Calculated properties

We ran DFT (r2SCAN) on tetragonal Ti₂VPd (P4/mmm, No. 123) and found that its shear elastic modulus is 54 GPa and its tensile modulus is 143 GPa. When B2 iron monosilicide is calculated with DFT (r2SCAN), the shear elastic modulus is 138 GPa and the tensile modulus is 355 GPa. Measurements on FeSi (P213) find a shear modulus of 116.5 GPa (ultrasonic interferometry with synchrotron X-rays) and a Young's modulus of 312 GPa (polycrystal, 273 K, flexural resonance). When monoclinic Ag₂HgGeSe₂S₂ (C2, No. 5) is calculated with G0W0@r²SCAN (with r²SCAN's spin-orbit coupling added), the calculated smallest direct gap from G0W0 with spin-orbit coupling is 1.05 eV and the calculated difference between the direct and fundamental band gaps (G0W0+SOC) is 0.00 eV. We ran DFT (r2SCAN) on β-MnO2 (P42/mnm) and found that its max. atomic moment is 2.39 μB, its saturation magnetization is 0.00 T and its FM stabilisation energy against the most favourable competing order is -58.8 meV per magnetic atom. As measured, MnO2 (P42/mnm) has an ordered moment of 2.34 μB (rutile, for Mn, neutron scattering). We ran the RPA on the spins' coupling (on r²SCAN+U's orbitals) on monoclinic CaLaFeTaO₆ (Pc, No. 7) (remark: too small to rank the orders) and found that its E_AFM − E_FM (RPA) is -3 meV per magnetic atom. We ran r²SCAN+rVV10 on triclinic AgIn₂Te₃I (P1, No. 1) and found that its density is 5.67 g cm⁻³, its decomposition energy ΔE_d (compound minus competing phases) is 39 meV atom⁻¹ and its atomisation energy per atom is 2.86 eV/atom. We ran hybrid DFT (HSE06) on orthorhombic lead hexafluorozirconate (PbZrF₆) (Cmme, No. 67) and found that its calculated direct band gap is 6.57 eV. We ran DFT (r2SCAN) on a (150) slab of orthorhombic Co₂Sc₂O₃S₂ (Imm2, No. 44) and found that its surface formation energy is 0.63 J/m^2. When Gd2Fe2Br (P63/mmc) is calculated with DFT (r2SCAN), the ΔH_f is -0.58 eV/atom. We ran DFT (r2SCAN) on a (015) slab of orthorhombic Fe₄Ni₅Zn (Pmmm, No. 47) and found that its surface formation energy is 2.15 J/m^2. We ran hybrid DFT (HSE06) on olivine-type Mn₂SiS₄ (Pnma, No. 62) and found that its calculated electronic band gap is 2.52 eV. We ran DFT (r2SCAN) on orthorhombic K₂Mg₃H₈ (Cmmm, No. 65) and found that its mean atomic volume is 12.3 A^3/atom.